PBE+D3 predicts that the (0001) face of GaAlO3 in R-3 (d_slab = 4.5 Å) has an electron affinity of 3.24 eV.

PET-OMAD-S+D3(BJ) (machine-learned potential) gives an isolated sheet of Bi4SeS5 in Pm (1L) a formation energy of -0.39 eV/atom.

PET-MAD-S 1.6 (machine-learned potential) predicts that substitutional Si on the As site (site 2 of 3) in Ga4As3Sb in R3m (1 out of 12) has a substitution energy of 1.08 eV.

r2SCAN meta-GGA gives a (111)-oriented film of copper (~8 Å thick, outermost Cu replaced by Pd) (remark: doubtful) a work function of 5.03 eV.

RPBE+D3 gives dilithium carbonate in C2/m (remark: doubtful: it includes the strain energy of another functional's geometry) a formation energy of -1.80 eV/atom. In experiments on Li2CO3 (C2/c), the formation enthalpy is -1200 kJ/mol (thermochemical compilation).

DFT (PBEsol) gives Ti2SiGe in Pm a density of states within about 0.4 eV of the Fermi level of 0.582 states/eV per atom.

DFT (PBE) gives substitutional Pt on the Ag site in HfAgGa2 in P4/mmm (25% Pt doping) a density of states within about 0.4 eV of the Fermi level of 0.405 states/eV per atom.

r2SCAN meta-GGA gives mercuric telluride in F-43m a volume of 35.5 Å³/atom. Measurements on it find a volume of 33.85 Å³/atom (diffraction).

PBE+rVV10L predicts that the (10-10) face of hcp ruthenium metal in P63/mmc (d_slab = 7.0 Å) has a work function of 4.94 eV. In experiments on it, the work function is 4.6 eV (single crystal, (10-10) face, recommended from several methods).

DFT-LDA predicts that substitutional O on the N site (site 2 of 3) in Sc3InN4 in Fmmm (1 out of 16) (remark: doubtful: it includes the strain energy of another functional's geometry) has a substitution energy of -2.98 eV.

DFT (PBEsol) gives N substituting for C (site 2 of 3) in Ti8C5 in R-3m (1 in 20) a density of states within about 0.4 eV of the Fermi level of 0.482 states/eV per atom.

r2SCAN meta-GGA gives the (10-10) face of 2H-gallium(III) antimonide (d_slab = 7.6 Å) a theoretical band gap of 0.74 eV. When GaSb (P63mc) is measured, the band gap is 0.84 eV (nanostructure, monochromated valence EELS onset).

PBE0 gives substitutional Hg on the In site (site 2 of 2) in In2AlP3 in P3m1 (12.5% Hg doping) a theoretical gap between filled and empty levels of 0.000 eV.

PBE+D3(BJ) gives a sheet of BiSbSTe2 in C2/m (1 layer) an electron affinity of 4.30 eV.

DFT (PBE) gives the (001) face of guanajuatite (bismuth triselenide) (d_slab = 17.1 Å) an electron affinity of 4.30 eV.

DFT (PBEsol) predicts that the (110) face of ScYN2 in P4/mmm (d_slab = 9.4 Å) has an ionization energy of 3.18 eV.